Simulation summary

Calculations on a Pb-for-Zr substitution (PbZr) in orthorhombic SrZrO₃ (Pnma) (1 in 8) with HISS yield a computed maximum bandgap in the neighbourhood of the Fermi energy of 5.414 eV and a computed E_LUMO − E_HOMO of 5.414 eV. With DFT-r2SCAN, we obtain for a N-for-O substitution (NO) (site 1 of 3) in orthorhombic GeGa₂O₄ (Ama2) (1 in 24) a computed maximum bandgap in the neighbourhood of the Fermi energy of 2.488 eV and a computed E_LUMO − E_HOMO of 1.042 eV. Calculations on orthorhombic ordered AlAs₀.₇₅Sb₀.₂₅ (Amm2) with r2SCAN+rVV10 yield a computed maximum bandgap in the neighbourhood of the Fermi energy of 1.231 eV and a computed E_LUMO − E_HOMO of 1.231 eV. With DFT-HSE06, we obtain for a K-for-La substitution (KLa) (site 1 of 2) in cubic La₂O₃ (Ia3̄) (1 in 16) a computed maximum bandgap in the neighbourhood of the Fermi energy of 4.439 eV, a computed E_LUMO − E_HOMO of 0.000 eV, a total magnetic moment per cell of 2 Bohr magnetons and a maximum local spin moment of 0.196 Bohr magnetons. In experiments on La2O3 (C-form, Ia-3), the optical gap is 5.6 eV (film, onset of strong absorption, UV absorption edge). Calculations on a neutral Mg-on-In antisite (MgIn) (site 2 of 2) in rhombohedral MgIn₂SnO₆ (R3) (40-atom cell) with PBEsol+D3(BJ) (remark: doubtful: the moment doesn't fit the electron count, so bands are partly filled on this k-mesh) yield a computed maximum bandgap in the neighbourhood of the Fermi energy of 1.887 eV and a computed E_LUMO − E_HOMO of 0.000 eV. With M06-SX, we obtain for an As-for-Sb substitution (AsSb) in orthorhombic Cs₂TlSb (Imm2) (1 in 9) (remark: doubtful) a computed maximum bandgap in the neighbourhood of the Fermi energy of 0.516 eV and a computed E_LUMO − E_HOMO of 0.516 eV. Calculations on a neutral Hg vacancy (VHg) (site 3 of 3) in orthorhombic Cd₂Hg₃S₃Se₂ (Imm2) (30-atom cell) with rev-vdW-DF2 yield a computed maximum bandgap in the neighbourhood of the Fermi energy of 0.201 eV and a computed E_LUMO − E_HOMO of 0.000 eV. With AM05, we obtain for monoclinic InGa₅P₄As₂ (Pm) a computed maximum bandgap in the neighbourhood of the Fermi energy of 0.792 eV and a computed E_LUMO − E_HOMO of 0.792 eV. Calculations on a Ga-for-Ge substitution (GaGe) (site 1 of 8) in monoclinic Ge₈SSe₆Te (Pm) (1 in 16) with r2SCAN+rVV10+SOC yield a computed maximum bandgap in the neighbourhood of the Fermi energy of 0.299 eV and a computed E_LUMO − E_HOMO of 0.000 eV. With HISS, we obtain for a Bi-for-Zr substitution (BiZr) in orthorhombic BaZrO₃ (Imma) (1 in 8) (remark: doubtful) a computed maximum bandgap in the neighbourhood of the Fermi energy of 2.168 eV, a total magnetic moment per cell of 0.500 Bohr magnetons and a maximum local spin moment of 0.104 Bohr magnetons. Experimentally, undoped BaZrO3 (Pm-3m) has a band gap of 5.02 eV (powder, diffuse reflectance). With DFT-PBEsol, we obtain for a neutral Cd-on-Mg antisite (CdMg) (site 2 of 3) in monoclinic Mg₃Cd₄S₆Se (Cm) (28-atom cell) a computed maximum bandgap in the neighbourhood of the Fermi energy of 1.448 eV and a computed E_LUMO − E_HOMO of 1.448 eV. With DFT-HSE06, we obtain for Ag substituting for Pb (site 2 of 3) in Pb6CdTe7 (I4/mmm) (1 in 12) (remark: doubtful) a computed maximum bandgap in the neighbourhood of the Fermi energy of 0.579 eV, a total magnetic moment per cell of 0.499 Bohr magnetons and a maximum local spin moment of 0.059 Bohr magnetons.